Computed values

## CaIrO3-type GeMgO$_{3}$, Pb$_\text{Ge}$ defect, 1-in-6 replacement
M05 results
calculated largest energy gap near the Fermi level: 4.899 eV
calculated energy separation between the highest filled and lowest empty states: 4.899 eV
experiment: undoped GeMgO3 (Pbca): optical gap 5.68 eV (polycrystal, 295 K, diffuse reflectance)